Calculated properties

Formula; Space group; measured; Theory; Remark; Mean atomic volume [Å³ per atom]
NbRhCuIn; F-43m; -; PET-OMat-S (machine-learned potential); -; 16.2
Ti5Si2N3; Immm; -; PBEsol; -; 11.8
tetragonal PdCuAu6; I4/mmm; -; r2SCAN; -; 16.5
orthorhombic strontium pyroantimonate (Sr2Sb2O7); Cmcm; -; MACE-MPA-0 (machine-learned potential); -; 14.7
orthorhombic V5Tl; Cmmm; -; PBEsol; -; 14.3
hexagonal YAuSi; P-6m2; YAuSi (P63mc): volume 20.03 Å³/atom (diffraction); SevenNet-0 (machine-learned potential); -; 21.0
Pd3Zn2Al2; R-3m; -; MACE-MPA-0 (machine-learned potential); -; 15.7
Ta4CdC2P; Amm2; -; PBEsol; doubtful: it relaxed to a cell whose proportions differ from the given one's by over 8%; 14.3
HfZrCoNi; Amm2; -; PET-OMat-S (machine-learned potential); -; 16.2
trigonal Pt2PdNi3; P3m1; -; PBEsol; -; 12.9
tetragonal LaIr2Al2; P4/nmm; -; r2SCAN; -; 18.9
monoclinic Rh4CuNiAl6; C2/m; -; PET-OMat-S (machine-learned potential); -; 13.3